| crystal | symmetry | system | observed | theory | volume [Å³/atom] |
|---|---|---|---|---|---|
| tetragonal NaLiH2 | P4/mmm | under biaxial strain of +2% in the (001) plane | - | GGA-PBE | 11.8 |
| Ge | Ia-3 | -1% biaxial strain in the (111) plane | unstrained Ge (Fd-3m): volume 22.64 Å³/atom (298 K, diffraction) | GFN1-xTB (tight binding) | 22.3 |
| orthorhombic LaYTe6 | Amm2 | - | - | LDA | 30.0 |
| rhombohedral TiSiC2 | R3m | +2.4% uniaxial deformation along [0001] | - | PET-OMAD-S (machine-learned potential) | 11.8 |